Task: estimate the GGA-PBE result for ordered Mg₀.₂₅Zn₀.₇₅S₀.₅Se₀.₅ (P3m1).
Answer: cell volume per atom 22.6 Å³/atom

Task: estimate the GGA-PBE result for MgO (P42/mnm) (+2% uniaxial strain along [001]).
Answer: calculated direct gap Eg,dir 3.348 eV
In the lab, unstrained MgO (Fm-3m) shows a band gap of 7.77 eV (reflectance).

Task: estimate the PBE+U result for Mg₈CoNiO₁₀ (magnesium cobalt nickel oxide) (P1).
Answer: cell volume per atom 12.2 Å³/atom

Task: estimate the WC result for bcc Fe (Im-3m).
Answer: magnetic moment 2.06 μ_B/atom
Experimentally, it has a saturation moment per atom of 2.22 μB (magnetization).

Task: estimate the GGA-PBE result for Cs₂NaLuCl₆ (cesium sodium lutetium chloride) (Fm3̄m) (in the Cs₂NaLaCl₆ lattice).
Answer: mean NN distance 2.923 Å and average of the 6 shortest interatomic distances from the Lu site 2.627 Å

Q: What does GGA-PBE give for HfSiC₂ (P3m1) (remark: without LO-TO splitting)?
A: The highest optical phonon frequency at Γ is 856 cm⁻¹.

Q: What does GW (G₀W₀@PBE) give for ordered Ge₀.₅Si₀.₅S₂ (P4̄m2)?
A: The calculated direct gap Eg,dir is 2.973 eV.

Task: estimate the r²SCAN result for Hg2SeTe (R3m).
Answer: second-order elastic constant C44 11.42 GPa, isotropic Poisson ratio (VRH) 0.365, longitudinal wave velocity of the polycrystalline aggregate 2.819 km/s, S-wave velocity of the polycrystalline material 1.302 km/s and Debye temperature from elastic constants 136.8 K

Task: estimate the HSE06@PBE result for BaAl₂HfO₆ (barium aluminum hafnium oxide) (R32) (pressure: 4 GPa).
Answer: calculated direct gap Eg,dir 5.071 eV

Q: What does GGA-PBEsol give for L12 TiNi3 (Pm-3m)?
A: The density is 8.267 g/cm^3, the mean NN distance is 2.515 Å, the cell length a is 3.556 Å and the average of the 12 shortest interatomic distances from the Ni site is 2.515 Å.

Q: What does GGA-PBE give for intermetallic Ta₃Ru₂Rh₂Co₅ (Pmm2) (under biaxial strain of -3% in the (001) plane)?
A: The cell volume per atom is 12.9 Å³/atom.

Q: What does GGA-PBEsol give for hcp Ca (P6₃/mmc) (unrelaxed symmetry: Cmcm)?
A: The density is 1.632 g/cm^3, the mean NN distance is 3.846 Å, the cell length a is 3.846 Å, the c lattice constant is 6.367 Å and the d_min(Ca–any atom) is 3.846 Å.
Experiment gives it a = 3.97, c = 6.5 Å (β, hcp (A3)). Experiment gives Ca (α, Fm-3m) a density of 1.55 g/cm³ (300 K).